Calculated properties

With PET-OMAD-S (machine-learned potential), we obtain for ordered ZnS₀.₂₅Se₀.₇₅ (P3m1) a directionally averaged lattice thermal conductivity κ_L at 300 K of 14.14 W/(m K), a κ_L (⊥ c, 300 K) of 14.97 W/(m K), a lattice contribution to the c-axis thermal conductivity at 300 K of 12.46 W/(m K) and an average lattice thermal conductivity of the isotopically pure crystal at 300 K of 14.69 W/(m K).

Calculations on ordered Mg₀.₅Zn₀.₅O (P4/nmm) (superlattice with a 2 + 2 repeat) with PET-OMat-S (machine-learned potential) yield a directionally averaged lattice thermal conductivity κ_L at 300 K of 8.378 W/(m K), a κ_L (⊥ c, 300 K) of 8.998 W/(m K), a lattice contribution to the c-axis thermal conductivity at 300 K of 7.139 W/(m K) and an average lattice thermal conductivity of the isotopically pure crystal at 300 K of 8.501 W/(m K).

In the lab, AlP (cubic, F-43m) at ambient pressure shows a thermal conductivity of 92 W/(m K). In the lab, AlP (sphalerite, F-43m) at ambient pressure shows a thermal conductivity of 92 W/(m K) (300 K). In the lab, AlP (zincblende, F-43m) at ambient pressure shows a thermal conductivity of 90 W/(m K) (298 K). With PET-MAD-S 1.6 (machine-learned potential), we obtain for wurtzite AlP (P63mc) (at 1.5 GPa) a directionally averaged lattice thermal conductivity κ_L at 300 K of 119.8 W/(m K), a κ_L (⊥ c, 300 K) of 121.4 W/(m K), a lattice contribution to the c-axis thermal conductivity at 300 K of 116.7 W/(m K) and an average lattice thermal conductivity of the isotopically pure crystal at 300 K of 119.8 W/(m K).

Calculations on gallium aluminum arsenide (GaAl₂As₃) (P3m1) ((112̄0) plane strained biaxially by +0.8%) with PET-OMat-S (machine-learned potential) yield a directionally averaged lattice thermal conductivity κ_L at 300 K of 34.08 W/(m K), a κ_L (⊥ c, 300 K) of 37.65 W/(m K), a lattice contribution to the c-axis thermal conductivity at 300 K of 26.94 W/(m K) and an average lattice thermal conductivity of the isotopically pure crystal at 300 K of 34.45 W/(m K).

Calculations on AsCdP (I2₁2₁2₁) with PET-MAD-S 1.6 (machine-learned potential) yield a directionally averaged lattice thermal conductivity κ_L at 300 K of 3.754 W/(m K) and an average lattice thermal conductivity of the isotopically pure crystal at 300 K of 3.791 W/(m K).

Calculations on Ga2PBi (P-4m2) with PET-OMAD-S (machine-learned potential) yield a directionally averaged lattice thermal conductivity κ_L at 300 K of 7.904 W/(m K), a κ_L (⊥ c, 300 K) of 8.519 W/(m K), a lattice contribution to the c-axis thermal conductivity at 300 K of 6.675 W/(m K) and an average lattice thermal conductivity of the isotopically pure crystal at 300 K of 7.968 W/(m K).

With PET-MAD-S 1.6 (machine-learned potential), we obtain for Zn3SSe2 (P31m) a directionally averaged lattice thermal conductivity κ_L at 300 K of 14.52 W/(m K), a κ_L (⊥ c, 300 K) of 14.92 W/(m K), a lattice contribution to the c-axis thermal conductivity at 300 K of 13.74 W/(m K) and an average lattice thermal conductivity of the isotopically pure crystal at 300 K of 15.20 W/(m K).

With PET-MAD-S 1.6 (machine-learned potential), we obtain for B4P3Sb (Amm2) a directionally averaged lattice thermal conductivity κ_L at 300 K of 167.2 W/(m K) and an average lattice thermal conductivity of the isotopically pure crystal at 300 K of 189.8 W/(m K).

Experimentally, SrF2 (Fm-3m) has a thermal conductivity of 0.1 W/(cm K). Calculations on strontiofluorite (strontium difluoride) with PET-OMAD-S (machine-learned potential) yield a directionally averaged lattice thermal conductivity κ_L at 300 K of 7.441 W/(m K) and an average lattice thermal conductivity of the isotopically pure crystal at 300 K of 7.451 W/(m K).

Experiment gives unstrained CaMg2Sb2 (P-3m1) a thermal conductivity of 4.55 W/(m K) (polycrystal, 295 K, laser flash). With PET-OMat-S (machine-learned potential), we obtain for CaMg2Sb2 (P-3m1) (+0.5% uniaxial strain along [11-20]) a directionally averaged lattice thermal conductivity κ_L at 300 K of 4.295 W/(m K), a κ_L (⊥ c, 300 K) of 4.375 W/(m K), a lattice contribution to the c-axis thermal conductivity at 300 K of 4.136 W/(m K) and an average lattice thermal conductivity of the isotopically pure crystal at 300 K of 4.336 W/(m K).

With PET-OMat-S (machine-learned potential), we obtain for MgTe (magnesium telluride) (Fm3̄m) (at a pressure of 2 GPa) a directionally averaged lattice thermal conductivity κ_L at 300 K of 6.369 W/(m K) and an average lattice thermal conductivity of the isotopically pure crystal at 300 K of 6.523 W/(m K).

In the lab, Sn (β (white tin), I41/amd) shows a thermal conductivity of 0.64 W/(cm K). With PBEsol, we obtain for α-Sn (Fd-3m) a directionally averaged lattice thermal conductivity κ_L at 300 K of 19.03 W/(m K) and an average lattice thermal conductivity of the isotopically pure crystal at 300 K of 19.98 W/(m K).

Calculations on Al₆As₅P (P4̄m2) (at a pressure of 1 GPa) with PET-OMat-S (machine-learned potential) yield a directionally averaged lattice thermal conductivity κ_L at 300 K of 46.64 W/(m K), a κ_L (⊥ c, 300 K) of 51.60 W/(m K), a lattice contribution to the c-axis thermal conductivity at 300 K of 36.70 W/(m K) and an average lattice thermal conductivity of the isotopically pure crystal at 300 K of 46.64 W/(m K).

Calculations on Al3PSb2 (I-4m2) (-1% biaxial strain in the (110) plane) with PET-OMAD-S+D3(BJ) (machine-learned potential) yield a directionally averaged lattice thermal conductivity κ_L at 300 K of 20.06 W/(m K), a κ_L (⊥ c, 300 K) of 22.75 W/(m K) and an average lattice thermal conductivity of the isotopically pure crystal at 300 K of 20.29 W/(m K).

In the lab, TiO2 (I41/amd) shows a thermal conductivity of 13.9 W/(m K) (film, 345 nm, in the basal plane, 295 K, beam-offset time-domain thermoreflectance) and a thermal conductivity of 4.3 W/(m K) (film, 345 nm, along c, 295 K, time-domain thermoreflectance). In the lab, TiO2 (anatase, I41/amd) shows a thermal conductivity of 5.7 W/(m K) (300 nm polycrystalline sputtered film, through-thickness, electrical conductivity below 3 S/m, pulsed light heating thermoreflectance). With PET-MAD-S 1.6 (machine-learned potential), we obtain for anatase (titanium(IV) oxide) a directionally averaged lattice thermal conductivity κ_L at 300 K of 7.952 W/(m K), a κ_L (⊥ c, 300 K) of 9.634 W/(m K), a lattice contribution to the c-axis thermal conductivity at 300 K of 4.587 W/(m K) and an average lattice thermal conductivity of the isotopically pure crystal at 300 K of 7.971 W/(m K).

Calculations on CdS₂SeZn₂ (Cmc2₁) with r2SCAN (remark: doubtful) yield a directionally averaged lattice thermal conductivity κ_L at 300 K of 8.686 W/(m K) and an average lattice thermal conductivity of the isotopically pure crystal at 300 K of 8.963 W/(m K).